Computed values

[PET-OMAD-S (machine-learned potential)] AuSb2 (Pa-3), at 8 GPa (remark: without LO-TO splitting): maximum zone-center phonon frequency (no LO-TO splitting) = 190 1/cm
[revPBE] CsCl-type AgSc, at 10 GPa: electronic density of states near the Fermi level (within about 0.2 eV) = 0.810 states/eV per atom, mean Fermi speed = 4.538 10⁵ m/s, direction-averaged Drude plasma frequency = 5.270 eV, ⟨ρλ⟩ (orientational average) = 9.411 10⁻¹⁶ Ω m²
[DFT (PBEsol)] cubic PbCs2Cl6 (Fm-3m), (001) biaxial strain, ε = +1.2%: minimum optical phonon frequency ω_min at the Γ point (imaginary modes negative) = 37.76 1/cm
[PBE0@PBE] defect chalcopyrite CdAl2Se4 (I-4): calculated Eg^dir = 3.703 eV [lab value: band gap 3.08 eV (13 K, optical energy gap)]